DFT results

Q: What does GGA-PBE give for Ni2Pd (P-3m1, no. 164)?
A: The density of states within about 0.2 eV of the Fermi level is 1.672 states/eV per atom, the mean Fermi velocity is 2.518 10⁵ m/s, the spin polarisation near the Fermi level is -77.00 % and the largest spin moment on one atom is 0.784 μB.

Q: What does GGA-PBE give for Al4GaP3As2 (Imm2, no. 44)?
A: The calculated band gap is 1.44 eV.

Q: What does GGA-PBEsol give for the point defect Br_Se (4-fold site) in Fe4Ba2S3Se3 (Amm2, no. 38) (1 of 6 replaced) (remark: doubtful)?
A: The lattice constant b is 8.669 Å and the change in volume per atom is 7.937 %.

Q: What does r²SCAN give for the (010) surface of HgCd2STe2 (Imm2, no. 44) (t_film = 6.7 Å)?
A: The calculated band gap is 1.34 eV.

Task: estimate the GGA-PBEsol result for CdZnMgO3 (Cm, no. 8).
Answer: energy of formation -1.73 eV/atom

Q: What does PET-OMat-S (machine-learned potential) give for the point defect Sb_Sn in SnSi3 (R3m, no. 160) (1 of 7 replaced)?
A: The substitution energy is 0.37 eV.

Task: estimate the SevenNet-0 (machine-learned potential) result for Al5GaAs6 (C2/m, no. 12).
Answer: energy of formation -0.18 eV/atom

Task: estimate the SevenNet-0 (machine-learned potential) result for yttrium orthotantalate (C2/m, no. 12).
Answer: energy of formation -3.24 eV/atom
Experimentally, YTaO4 (M' monoclinic, P2/c) has a formation enthalpy of -2067 kJ/mol, or -3.571 eV/atom (powder, 298 K, oxide melt solution calorimetry with literature oxide enthalpies).